Computed values

## La3BeN3 (P4/mmm, no. 123), (110) surface plane
DFT (r2SCAN) results
surface energy: 0.76 J/m2

## ThCo2Si2 (I4/mmm, no. 139), (001) surface plane
DFT (r2SCAN) results
adsorption energy of H by r2SCAN: -0.40 eV
adsorption energy of CH3 by r2SCAN: 0.20 eV
adsorption energy of H less that of CH3 by r2SCAN: -0.60 eV

## Ti6N7 (P-3m1, no. 164), (0001) surface plane
DFT (r2SCAN) results
surface energy: 0.04 J/m2

## Cu3O4 (C2/m)
r²SCAN+U results
remark: the magnetic order is undecided
largest atomic moment: 0.37 μB
magnetisation: 0.16 T
size of the spin polarisation at Fermi level: 100 %
lead of parallel spins over the best other order: 1 meV per magnetic atom

## BiInSe2 (P21/m)
r²SCAN+rVV10 results
net moment: 0.00 μB/atom

## AgTaTeO6 (P2/c)
DFT (r2SCAN) results
energy of formation: -1.65 eV/atom

## RbPd3GeSi (Ima2, no. 46)
DFT (r2SCAN) results
shear modulus: 38 GPa
Young's modulus: 100 GPa

## Ni(NO3)2 (I4_1/a, no. 88)
r²SCAN+U results
volume: 13.7 Å³/atom
expt.: Ni(NO3)2 (Pa-3): volume 10.85 Å³/atom (diffraction)

## CuCrO4 (Cmcm, no. 63), (010) surface plane
HSE06, as a correction to r²SCAN+rVV10 results
ionisation energy by HSE06: 9.06 eV
electron affinity by HSE06 at the most stable face: 6.33 eV

## Np2Te3 (R-3m)
r²SCAN+rVV10 results
net moment: 0.00 μB/atom

## Fe3Ga2 (C2/m, no. 12)
DFT (r2SCAN) results
energy of formation: -0.07 eV/atom

## L12 CoPd3
DFT (r2SCAN) results
density: 11.03 g/cm³
cohesive energy: 4.25 eV/atom

## ZrNiSb (Pnma, no. 62)
DFT (r2SCAN) results
bulk modulus: 145 GPa

## SO2F2 (Fmm2, no. 42), (010) surface plane
r²SCAN+rVV10 results
surface energy: 0.12 J/m2

## La2BiO2 (Cmme, no. 67), (101) surface plane
DFT (r2SCAN) results
surface energy: 0.71 J/m2

## LiZr2O3 (P6_3/mcm, no. 193)
DFT (r2SCAN) results
net moment: 0.00 μB/atom